Computed values

Cd6Hg2MgZnTe10 [Pm], +1% biaxial strain in the (001) plane by PBE → longest center-to-vertex distance in the Te coordination polyhedron 2.896 Å, strain along the (001) plane normal -0.751 %
MoTiN<sub>2</sub> [R-3m] by optB88-vdW (remark: doubtful: it includes the strain energy of another functional's geometry) → formation energy per atom -1.4 eV atom⁻¹
CuAg<sub>6</sub>Co<sub>5</sub> [P3m1], (10-10) in-plane biaxial strain of -3.6% by PBE → c-axis lattice parameter 25.92 Å, crystallographic density D<sub>x</sub> 9.902 g/cm3, average nearest-neighbor distance ⟨d<sub>NN</sub>⟩ 2.550 Å, shortest Cu–neighbor distance in the first coordination shell 2.646 Å, longest center-to-vertex distance in the Cu coordination polyhedron 2.792 Å, strain along the (10-10) plane normal 3.452 %
CaCdMg<sub>2</sub>S<sub>4</sub> [Cm] by HSE06@PBE → calculated E<sub>g</sub> 3.5 eV
wurtzite indium(III) antimonide by r2SCAN+D4 (remark: doubtful: the gap is so narrow that the bands may be crossed or inverted) → calculated E<sub>g</sub> 0.1 eV [experiment: InSb (zinc blende, F-43m): band gap = 0.23 eV (literature experimental data extrapolated to 0 K)]
CrWN<sub>2</sub> [P3m1], at the lattice parameters of WMoN<sub>2</sub> by PBE → density of states N(E) averaged over approximately E<sub>F</sub> ± 0.2 eV 0.290 states/eV per atom, DOS spin polarization near E<sub>F</sub> 26.27 %, largest on-site spin moment 1.615 Bohr magnetons
PbSiCSn [Pmm2] by rSCAN → density of states N(E) averaged over approximately E<sub>F</sub> ± 0.2 eV 0.269 states/eV per atom
Ti<sub>2</sub>WHfO<sub>8</sub> [Cmmm] by r²SCAN → net spin moment 0.2 μ_B/atom
AgNi [R-3m] by MACE-MPA-0 (machine-learned potential) → frequency of the lowest Γ-point optical mode (negative values denote imaginary frequencies) 95.80 cm^-1
Y9Sc2InN12 [C2/m], +3% uniaxial strain along [001] by RPBE → direction-averaged hole mass m<sub>h</sub> (harmonic mean) 0.438 mₑ
D022 niobium trialuminide, [110]–[001] shear strain: +0.75% by r²SCAN → density of states N(E) averaged over approximately E<sub>F</sub> ± 0.2 eV 0.115 states/eV per atom, elastic strain energy 0.321 meV per atom, shear stress σ<sub>s</sub> 0.869 GPa
Ta2NbCN2 [Ima2] by PET-OMat-S (machine-learned potential) → shear modulus (VRH average) 168.1 GPa, Young's modulus (Voigt–Reuss–Hill average) 422.9 GPa, maximum phonon frequency at Γ (simulation cell) 770.9 cm^-1, relative energy vs. Amm2 ordering -2.775 meV per atom
CuAg [P3m1], (11-20) in-plane biaxial strain of -1.5% by EAM (force field) → mean atomic volume 14 A^3/atom
W<sub>2</sub>Se<sub>3</sub>Te [P-6m2], P3m1 ordering, 15% unlike pairs by PBE+D3(BJ) → direction-averaged hole mass m<sub>h</sub> (harmonic mean) 1.013 mₑ, configurational energy relative to the ordered P3m1 structure containing 6% unlike pairs 1.054 meV per atom
SnAuEr [F-43m] by PBE → density of states N(E) averaged over approximately E<sub>F</sub> ± 0.2 eV 1.920 states/eV per atom, avg. Fermi velocity v<sub>F</sub> 1.070 10⁵ m/s, DOS spin polarization near E<sub>F</sub> -81.40 %, largest on-site spin moment 2.566 Bohr magnetons
Al<sub>5</sub>W [P6<sub>3</sub>22] by LAK → mean atomic volume 15 A^3/atom